Simulation summary

With HSE06 hybrid DFT, we obtain for BiNbO4 (C2/c) a calculated band gap of 3.72 eV. Measurements on BiNbO4 (phase not stated) find a band gap of 2.6 eV.
With HSE06 hybrid DFT, we obtain for Mn3(AsO4)2 (P2_1/c) a calculated band gap of 3.25 eV.
Calculations on CaCd3Sb4O14 (R-3m) with HSE06 hybrid DFT yield a calculated band gap of 2.32 eV.
With r2SCAN meta-GGA, we obtain for KNb12C6O6 (P-31m) a calculated band gap of 0.00 eV.
With HSE06 hybrid DFT, we obtain for B-type Sm2O3 (remark: 4f levels left out) a calculated band gap of 5.26 eV. In experiments on Sm2O3 (B-form, C2/m), the optical gap is 5.04 eV (film, 298 K, UV absorption edge).
Calculations on NiSiO3 (R-3) with HSE06 hybrid DFT yield a calculated band gap of 5.31 eV.
With r2SCAN meta-GGA, we obtain for SrTa2O6 (P4/m) a calculated band gap of 3.00 eV. Measurements on SrTa2O6 (Pnma) find a band gap of 4.4 eV (powder, diffuse-reflection absorption spectroscopy).
With DD-RSH-CAM with spin-orbit coupling, we obtain for ordered Ba0.5Ca0.5H2 (P2_1/m) a calculated band gap of 4.00 eV.
With HSE06 hybrid DFT, we obtain for Mg27Te16Se7S4 (F-43m) a calculated band gap of 2.83 eV.
Calculations on Ba7CuAl17Se32 (P1) with r2SCANh yield a calculated band gap of 2.77 eV.
With DD-r2SCANH with spin-orbit coupling, we obtain for HgIn2GaSnP5 (C2) a calculated band gap of 1.23 eV.
Calculations on beta-ZnC2O4 with r2SCAN meta-GGA yield a calculated band gap of 3.73 eV.
Calculations on Bi2SiO4S (Pca2_1) with HSE06 hybrid DFT yield a calculated band gap of 3.28 eV.
Calculations on OsAs2Se (Pnnm) with HSE06 hybrid DFT yield a calculated band gap of 0.79 eV.
Calculations on Ag2In2GeSe6 (Cc) with HSE06 hybrid DFT yield a calculated band gap of 1.36 eV. Experiment gives Ag2In2GeSe6 (Cc) a band gap of 1.62 eV (100 K, optical absorption edge).
Calculations on Li2In5As3Te4 (I-4m2) with HSE06 hybrid DFT yield a calculated band gap of 1.16 eV.